Computed values

[HSE06 hybrid DFT] titanium trisulfide (TiS3) in P21/m, #11, free-standing 2D crystal, 2-layer slab: E_vac − E_CBM = 4.72 eV
[r2SCAN meta-GGA] boron nitride (BN) in P-6m2, #187, free-standing 2D crystal, 2-layer slab (remark: doubtful): E_vac − E_CBM = 1.05 eV [measured: BN (cubic, F-43m): electron affinity = -0.3 eV]
[DFT (PBEsol)] ordered Sn0.25Ge0.75 in R3m, #160, (11-20) surface, slab thickness 6.4 Å, H-passivated: E_vac − E_CBM = 3.74 eV
[DFT (PBE)] SnGeO4 in Cmmm, (100) surface, 6.5 Å film: E_vac − E_CBM = 7.35 eV
[r2SCAN meta-GGA] A-lanthanum oxide, (0001) surface, film 18.1 angstroms in thickness: E_vac − E_CBM = 1.30 eV [measured: La2O3 (P-3m1): electron affinity = 1.9 eV]
[rev-vdW-DF2] SnGeSeTe in Pm, #6, free-standing 2D crystal, 1-layer (remark: doubtful): E_vac − E_CBM = 3.61 eV
[r2SCAN meta-GGA] indium monoselenide (InSe) in R3m, #160, free-standing 2D crystal, 3-layer slab: E_vac − E_CBM = 4.52 eV [measured: InSe (layered, R3m): electron affinity = 4.45 eV (few layers)]
[DFT-LDA] PbZnO2 in P4mm, #99, free-standing 2D crystal, 2-layer slab (remark: doubtful): E_vac − E_CBM = 3.33 eV